First-principles data

Q: What does r²SCAN+D3(BJ) give for ZrBr3 [P63/mcm] (+1.6% biaxial strain in the (11-20) plane)?
A: The unit-cell parameter a is 6.839 Å, the length of lattice vector c is 6.303 Å, the theoretical density is 4.354 g/cm3, the average nearest-neighbour interatomic distance is 2.700 Å, the shortest Zr–neighbor distance in the first coordination shell is 2.699 Å and the longest Zr–X distance (X = first-shell neighbor) is 2.702 Å.
Measurements on unstrained ZrBr3 (hexagonal, P63/mcm) find a = 6.75, c = 6.31 Å (X-ray powder diffraction) and a density of 4.52 g/cm³.

Q: What does CHGNet 0.3.0 (machine-learned potential) give for Zr$_{2}$BiKO$_{6}$ [P4/mmm]?
A: The C44 is 46.31 GPa, the ν$_{VRH}$ is 0.338, the longitudinal acoustic velocity (polycrystalline average) is 6.132 km/s, the S-wave velocity of the polycrystalline material is 3.030 km/s and the elastic Debye temperature θ$_{D}$ is 415.2 K.

Q: What does DFT-r2SCAN give for PbRh [P6$_{3}$/mmc]?
A: The atomic volume is 20.6 Å³ per atom.
As measured, PbRh (P6/mmm) has a volume of 20.61 Å³/atom (diffraction).

Q: What does DFT-r2SCAN give for TiCo [Pm-3m] (-0.75% biaxial strain in the (001) plane) (remark: without LO-TO splitting)?
A: The highest optical phonon frequency at Γ is 248 cm⁻¹.

Task: estimate the rev-vdW-DF2 result for Bi$_{2}$PbSb$_{2}$Te$_{7}$ [P3m1].
Answer: unit-cell parameter a 4.409 Å, length of lattice vector c 24.07 Å, theoretical density 7.220 g/cm3 and average nearest-neighbour interatomic distance 3.115 Å

Task: estimate the DFT-PBEsol result for SnSi3O8 [Cmmm].
Answer: theoretical density 5.166 g/cm3, average nearest-neighbour interatomic distance 1.808 Å, unit-cell parameter a 6.038 Å, b 6.221 Å, length of lattice vector c 5.664 Å and average distance from the Sn site to its 6 nearest neighbors 2.006 Å

Q: What does DFT (LDA) give for MnO$_{2}$ [Pnnm] (remark: not the ground state)?
A: The magnetic moment is 1.00 μ_B/atom.

Q: What does DFT-r2SCAN give for Ge2Sb2S5 [Cm] (-1% biaxial strain in the (001) plane)?
A: The ΔE vs. the undeformed cell is 1.604 meV per atom and the half-trace of the in-plane stress tensor (compression negative) is -1.007 GPa.

Q: What does DFT (LDA) give for CuLa$_{4}$LiO$_{8}$ [Cmmm] (+0.8% uniaxial strain along [100]) (remark: doubtful)?
A: The calculated bandgap is 0.70 eV.

Q: What does PBE+D3(BJ) give for SnTa$_{4}$Se$_{10}$ [R3m] (-1.2% biaxial strain in the (0001) plane)?
A: The ΔE vs. the undeformed cell is 3.439 meV per atom and the half-trace of the in-plane stress tensor (compression negative) is -2.029 GPa.

Q: What does DFT-PBEsol give for ordered Mg$_{0.5}$Hg$_{0.5}$Se [P3m1]?
A: The C33 is 74.63 GPa, the C44 is 11.50 GPa, the ν$_{VRH}$ is 0.373, the longitudinal acoustic velocity (polycrystalline average) is 3.413 km/s, the S-wave velocity of the polycrystalline material is 1.534 km/s and the elastic Debye temperature θ$_{D}$ is 170.9 K.

Task: estimate the DFT-PBEsol result for Ga$_{2}$InP$_{3}$ [I$\bar{4}$m2] (+2.25% biaxial strain in the (110) plane).
Answer: unit-cell parameter a 3.941 Å, length of lattice vector c 17.20 Å, theoretical density 4.321 g/cm3, average nearest-neighbour interatomic distance 2.412 Å, shortest In–neighbor distance in the first coordination shell 2.534 Å and longest In–X distance (X = first-shell neighbor) 2.534 Å

Task: estimate the DFT-HSE06 result for ScMn$_{2}$BiO$_{6}$ [R3] (-1.6% biaxial strain in the (0001) plane).
Answer: highest spin moment of any atom 4.346 Bohr magnetons

Task: estimate the DFT-r2SCAN result for CuAu-ordered GaSb$_{0.5}$As$_{0.5}$.
Answer: C33 99.18 GPa, C44 45.95 GPa, ν$_{VRH}$ 0.238, H$_{V}$ (empirical estimate) 5.828 GPa, longitudinal acoustic velocity (polycrystalline average) 4.555 km/s and S-wave velocity of the polycrystalline material 2.671 km/s

Q: What does DFT-PBEsol give for a 2D slab of Sc$_{2}$SeTe$_{2}$ (remark: without LO-TO splitting)?
A: The highest optical phonon frequency at Γ is 256 cm⁻¹.

Q: What does revPBE+D3(BJ) give for PbTlBr$_{3}$ [Pm$\bar{3}$m]?
A: The effective mass of electrons is 0.18 mₑ.

Task: estimate the DFT-PBE result for ordered CdSe$_{0.5}$Te$_{0.5}$ [P3m1] (+3% biaxial strain in the (0001) plane, other dimensions held).
Answer: average nearest-neighbour interatomic distance 2.781 Å, shortest Cd–neighbor distance in the first coordination shell 2.720 Å and longest Cd–X distance (X = first-shell neighbor) 2.906 Å

Q: What does DFT-PBEsol give for Ru$_{2}$SnPb$_{3}$O$_{9}$ [P4/mmm]?
A: The magnetic moment is 0.24 μ_B/atom.

Q: What does DFT-PBE give for monoclinic ZrO$_{2}$ (-1% biaxial strain in the (010) plane)?
A: The longest O–X distance (X = first-shell neighbor) is 2.282 Å and the out-of-plane strain normal to (010) is 0.831 %.

Task: estimate the HSEsol result for ordered Hg$_{0.5}$Cd$_{0.5}$Se [P3m1] (on the lattice of HgMgSe2).
Answer: calculated bandgap 0.58 eV

Q: What does DFT-r2SCAN give for Cd$_{3}$Pb$_{3}$STe$_{5}$ [Pmmm] (remark: doubtful: it includes the strain energy of another functional's geometry)?
A: The E$_{f}$ is -0.41 eV per atom.

Q: What does DFT-PBEsol give for Al2TaSbO8 [Cm]?
A: The effective mass of electrons is 0.56 mₑ.

Task: estimate the DFT-PBEsol result for MoCrN$_{2}$ [Pmm2].
Answer: average DOS within approximately ±0.2 eV of the Fermi level 0.616 states/eV per atom

Task: estimate the DFT-r2SCAN result for Cu2ZnSnS4 [I-42m].
Answer: theoretical density 4.606 g/cm3, average nearest-neighbour interatomic distance 2.320 Å, unit-cell parameter a 5.403 Å, length of lattice vector c 10.85 Å and minimum nearest-neighbour distance for Sn 2.438 Å
In the lab, Cu2ZnSnS4 (I-42m) shows a density of 4.54 g/cm³ (kesterite, powder, measured density, not X-ray, direct density measurement) and a = 5.434, c = 10.856 Å (single crystal, single-crystal diffraction).